At the PBE+U level, double perovskite Y2MnNiO6 shows a lattice constant a of 5.270 Å, a lattice constant b of 5.590 Å, a lattice constant c of 9.192 Å and a β of the conventional cell of 124.6 °. When Y2MnNiO6 (P21/c) is measured, a = 5.22, b = 5.553 Å (10 K, neutron powder diffraction, on the paper's own axes). At the DFT (PBEsol) level, Al4PAs2Sb [Pmm2, #25] (uniaxially strained by +0.8% along [100]) shows a lowest optical phonon at the zone centre (negative if imaginary) of 65.55 cm⁻¹. At the DFT (PBE) level, VTaO4 [Cmmm] (+2.4% uniaxial strain along [001], other dimensions held) shows a spin polarisation near the Fermi level of 98.73 %, a largest spin moment on one atom of 1.804 μB, an energy relative to the unstrained cell of 7.812 meV/atom and a uniaxial stress, positive in tension of 8.946 GPa. At the DFT-LDA level, tetrataenite (NiFe) shows a volume of 10 Å³ per atom. In the lab, NiFe (P4/mmm) shows a volume of 11.49 Å³/atom (diffraction). At the vdW-DF2 level, Li2CuS2 [P-4m2] (P-4m2 order with 100% unlike pairs) shows a density of states within about 0.4 eV of the Fermi level of 0.654 states/eV per atom and an energy relative to the P-4m2 order with 67% unlike pairs of 51.34 meV/atom. According to GFN1-xTB (tight binding), SnTiNb2S8 [P3m1, #156] (remark: doubtful: it relaxed to a cell whose proportions differ from the given one's by over 8%) has a volume of 16 Å³ per atom. According to GFN1-xTB (tight binding), VTiCN [R3m, #160] (uniaxially strained by -2% along [1-100]) has an energy relative to the unstrained cell of 3.038 meV/atom and a uniaxial stress, positive in tension of -6.271 GPa. At the MACE-MPA-0 (machine-learned potential) level, HfWC2 [R-3m, #166] shows a lowest optical phonon at the zone centre (negative if imaginary) of 70.16 cm⁻¹. At the PET-OMat-S (machine-learned potential) level, In2GaAsSb2 [P3m1, #156] shows a volume of 32 Å³ per atom. At the SevenNet-0 (machine-learned potential) level, Mg2AgSn2 [I41/amd] (remark: doubtful: it relaxed to a cell whose proportions differ from the given one's by over 8%) shows a shear modulus (Hill average) of 3.32 GPa, a Young's modulus (Hill average) of 9.72 GPa, an elastic constant C11 of 54.89 GPa, an elastic constant C12 of 31.44 GPa, an elastic constant C13 of 42.46 GPa and an elastic constant C33 of 44.87 GPa. According to revTPSS, CaSrHf2O6 [P4/mmm, #123] (remark: doubtful: it includes the strain energy of another functional's geometry) has a formation energy of -3.3 eV per atom. At the PBE0 level, wurtzite zinc sulfide [P63mc, #186] shows a theoretical smallest direct gap of 3.993 eV. As measured, ZnS (P63mc) has a band gap of 3.91 eV (2H, 2 K, gap at Gamma). At the PET-OMAD-S (machine-learned potential) level, Cd3Hg3S4Se2 [P3m1] shows a formation energy of -0.4 eV per atom. According to PBE+D3(BJ), ScB7P8 [Imm2, #44] has a formation energy of 0.3 eV per atom. According to PET-OMAD-S (machine-learned potential), SrSnNbTiO6 [F-43m, #216] has a volume of 12 Å³ per atom. At the DFT-LDA level, MgCr4Se8 [R3m] shows a theoretical band gap of 0.0 eV. At the DFT (PBE) level, Ti3SeS2 [P-6m2] (+0.5% uniaxial strain along [0001]) (remark: doubtful) shows a density of states within about 0.2 eV of the Fermi level of 0.221 states/eV per atom. At the DFT (PBEsol) level, In2TeS [Fmmm, #69] shows a theoretical band gap of 0.0 eV. At the SCAN level, Lu3CuS3Te2 [P-62m, #189] shows a theoretical band gap of 1.8 eV. At the PBE+D3(BJ) level, AlBNP [P-6m2] shows a lattice constant a of 3.158 Å, a lattice constant c of 6.522 Å, a density of 2.440 g/cm³, a mean distance to the nearest neighbour of 1.823 Å, a shortest distance from B to its first shell of neighbours of 1.823 Å and a longest distance from B to its first shell of neighbours of 1.823 Å. According to rev-vdW-DF2, HfIr3Rh3As4 [Amm2] (+1% biaxial strain in the (100) plane) has a density of states within about 0.4 eV of the Fermi level of 0.511 states/eV per atom, an energy relative to the unstrained cell of 1.526 meV/atom and a mean in-plane stress, positive in tension of 1.494 GPa. According to r2SCAN meta-GGA, a sheet of GeSe (+1.5% biaxial strain in its plane) has an ionization energy of 4.5 eV. At the SCAN level, Ag3Cu3Sn2 [Pmm2, #25] (remark: doubtful: it includes the strain energy of another functional's geometry) shows a formation energy of 0.1 eV per atom. According to r2SCAN meta-GGA, B2 RuGa [Pm-3m] has a volume of 14 Å³ per atom. Measurements on it find a volume of 13.64 Å³/atom (diffraction).